Simulation summary

At the HSE06@PBE level, ordered Mg₀.₂₅Zn₀.₇₅O [Amm2, No. 38] (under uniaxial strain of -3.6% in the [010] direction) shows a computed band gap of 2.95 eV. As measured, Mg0.25Zn0.75O (alloy, P63mc) has a band gap of 3.83 eV (film, optical absorption).
According to HSE06@PBE, InAl₂As₃ (indium aluminum arsenide) [P3m1, No. 156] has a computed band gap of 1.33 eV.
At the GGA-PBEsol level, ordered In₀.₅Ga₁.₅O₃ [Cm, No. 8] (uniaxial [100] strain of -3%, laterally clamped) shows a computed band gap of 1.73 eV. When In0.5Ga1.5O3 (alloy, monoclinic beta-Ga2O3 type (dominant), C2/m) is measured, the band gap is 4.55 eV (film).
According to r²SCAN, ordered TiSi₀.₅Ge₀.₅ [Pmmm, No. 47] (under uniaxial strain of +0.8% in the [100] direction) has a computed band gap of 0.00 eV.